compound, space group, functional, volume per atom [A^3/atom], experimental value
La3Bi9O28N4, #25, HSE06, 14.8, -
CsZr27Bi18N18, P3m1, r²SCAN, 23.1, -
stannite SnHgCu2Se4, -, r²SCAN, 24.7, volume = 24.25 Å³/atom (diffraction)
Rb3Sc8S12, P-3m1, r2SCAN+rVV10, 22.4, -
MgAs2, #98, r²SCAN, 24.2, -
In5Pd5Ni10N3, #123, r²SCAN, 12.8, -
Ta32BeSr7O88, #1, r²SCAN, 13.1, -
La2WO6, C2/c, r²SCAN, 15.0, "La2WO6 (Pmn21): volume = 15.04 Å³/atom (298 K, diffraction)"
rocksalt lanthanum monotelluride, #225, r²SCAN, 34.2, volume = 33.32 Å³/atom (diffraction)
SnIn2FeO6, #73, r2SCAN+U, 12.5, -
Ni2In2Ga, P-3m1, r²SCAN, 16.2, -
Au2BaGeSe4, #23, r2SCAN+rVV10, 27.5, -